When hexagonal Sr3PdSn3Bi2 [P-62m] is calculated with r2SCAN+rVV10, the volume is 29.7 Å³ per atom.
When cubic Er3Au3Sb4 [I-43d] is calculated with r2SCAN, the volume is 23.8 Å³ per atom.
When YInS2 [R3m] is calculated with r2SCAN+rVV10, the volume is 25.5 Å³ per atom.
When triclinic Li6Pd2O7 [P-1] is calculated with r2SCAN, the volume is 9.4 Å³ per atom.
When monoclinic C16H21NO2 [P21] is calculated with r2SCAN+rVV10, the volume is 8.2 Å³ per atom.
We ran r2SCAN on orthorhombic BaW2O6(TeO3) [Pnma] and found that its volume is 14.9 Å³ per atom. Measurements on BaW2O6(TeO3) (Pnma) find a volume of 14.80 Å³/atom (296 K, diffraction).
When NbOIBr [C2] is calculated with r2SCAN+rVV10, the volume is 24.9 Å³ per atom.
We ran r2SCAN on Sc3Mg3Pd2 [P-62m] and found that its volume is 20.6 Å³ per atom.
When tetragonal Ba2Zr6BCl17 [I4/m] is calculated with r2SCAN+rVV10, the volume is 24.7 Å³ per atom. In the lab, it shows a volume of 25.01 Å³/atom (diffraction).
We ran r2SCAN+rVV10 on trigonal LaH2I [P-3m1] and found that its volume is 20.8 Å³ per atom.
When monoclinic K2ZnP4O12 [Cc] is calculated with r2SCAN, the volume is 13.7 Å³ per atom.
When orthorhombic HfAlSi [Cmcm] is calculated with r2SCAN, the volume is 16.9 Å³ per atom.
We ran r2SCAN on CaAl3Ge [I4mm] and found that its volume is 20.4 Å³ per atom.
When tetragonal MgGa4 [I4/mmm] is calculated with r2SCAN, the volume is 19.1 Å³ per atom.
When triclinic Rb6NiSi2O8 [P-1] is calculated with r2SCAN+U, the volume is 18.8 Å³ per atom.
We ran r2SCAN on orthorhombic Ba2Ga5Al3 [Ibam] and found that its volume is 22.7 Å³ per atom.